We ran r2SCAN+D3(BJ) on BeAgVO₄ [I4̄] and found that its volume per atom is 12.7 A^3/atom.
When Tl3TaS4 [I-43m] is calculated with r2SCAN, the volume per atom is 29.1 A^3/atom. When it is measured, the volume is 28.20 Å³/atom (diffraction).
When PbGeTe₄ [I422] (+1% biaxial strain in the (001) plane) is calculated with LDA, the volume per atom is 29.6 A^3/atom.
We ran PBEsol+U on MgCu₂O₄ [Pmna] and found that its volume per atom is 10.2 A^3/atom.
We ran r2SCAN on Ti2PtAuIn2 [P-6m2] and found that its volume per atom is 17.9 A^3/atom.
We ran r2SCAN on CuTi₂P₃ [P4̄m2] and found that its volume per atom is 14.5 A^3/atom.
We ran vdW-DF-cx on Cu₂ZnSiS₂Te₂ [C2] (-1.5% biaxial strain in the (001) plane) and found that its volume per atom is 22.0 A^3/atom.
When α-VIr [Cmmm] (-1.5% uniaxial strain along [100]) is calculated with r2SCAN, the volume per atom is 13.5 A^3/atom. Experimentally, unstrained VIr (Cmmm) has a volume of 13.67 Å³/atom (diffraction).
When NaIr₂ [Fd3̄m] is calculated with PBEsol, the volume per atom is 16.7 A^3/atom.
We ran r2SCAN on ordered GaAs₀.₈Sb₀.₂ [R3m] (at 6 GPa) and found that its volume per atom is 22.2 A^3/atom.
We ran r2SCAN+SOC on SrLa₂SnO₆ [R3̄] (-1.5% uniaxial strain along [11-20]) and found that its volume per atom is 15.5 A^3/atom.
We ran r2SCAN on MoPbO₄ [P2₁3] and found that its volume per atom is 16.5 A^3/atom. Measurements on MoPbO4 (I41/a) find a volume of 14.90 Å³/atom (diffraction).
When Ba₃AlO₄F [I4/mcm] is calculated with SevenNet-l3i5 (machine-learned potential), the volume per atom is 17.4 A^3/atom.
We ran PET-OMat-S (machine-learned potential) on YCoIrGe₂ [I4̄m2] and found that its volume per atom is 17.0 A^3/atom.
We ran PET-OMAD-S (machine-learned potential) on PdCu₄Sn [F4̄3m] and found that its volume per atom is 13.4 A^3/atom.
When A15 V3Ir [Pm-3n] (+3% uniaxial strain along [001]) is calculated with r2SCAN, the volume per atom is 13.7 A^3/atom. In experiments on unstrained V3Ir (Pm-3n), the volume is 13.70 Å³/atom (diffraction).
When LiGaGe [F4̄3m] is calculated with r2SCAN+D3(BJ), the volume per atom is 17.4 A^3/atom. When LiGaGe (P63mc) is measured, the volume is 17.07 Å³/atom (diffraction).
We ran r2SCAN on BaRh₂Sn [R3̄m] and found that its volume per atom is 25.3 A^3/atom.
When HgGeF₆ [R3̄] is calculated with r2SCAN, the volume per atom is 13.3 A^3/atom.
When InAl4P5 [R3m] (-0.5% biaxial strain in the (0001) plane) is calculated with GFN1-xTB (tight binding), the volume per atom is 22.3 A^3/atom.
When tetragonal thallium indium ditelluride (at 6 GPa) is calculated with WC, the volume per atom is 27.0 A^3/atom. Experimentally, TlInTe2 (I4/mcm) at ambient pressure has a volume of 32.38 Å³/atom (diffraction).
When MgAgInSn [Cm] is calculated with OFR2, the volume per atom is 23.5 A^3/atom.
When Cd₄Zn₂Se₅Te [P3m1] (at 2 GPa) is calculated with r2SCAN, the volume per atom is 26.8 A^3/atom.
We ran LC-ωPBE on Eu₂FeH₆ [Fm3̄m] (-1% biaxial strain in the (001) plane) and found that its volume per atom is 10.7 A^3/atom.
We ran r2SCAN on Ba₂ZrSnO₆ [Fm3̄m] (at 6 GPa) and found that its volume per atom is 14.0 A^3/atom.
We ran HSE06 on TiVGe₂Si₂ [F222] and found that its volume per atom is 14.0 A^3/atom.
When RhPt₂Al₄ [R3̄m] is calculated with r2SCAN, the volume per atom is 15.1 A^3/atom.
When CuAl2-type iron digermanide (-2.4% uniaxial strain along [001]) is calculated with PET-OMat-S (machine-learned potential), the volume per atom is 14.4 A^3/atom.
When RuNi [Pmmn] is calculated with HISS, the volume per atom is 11.8 A^3/atom.
When LaNiSb [F4̄3m] is calculated with PET-OMAD-S (machine-learned potential), the volume per atom is 23.2 A^3/atom.
We ran PET-OMat-S (machine-learned potential) on CuAgBr₂ [P4̄m2] and found that its volume per atom is 26.9 A^3/atom.
When InAlAsSb [Pmm2] (at 2 GPa) is calculated with PBEsol, the volume per atom is 27.5 A^3/atom.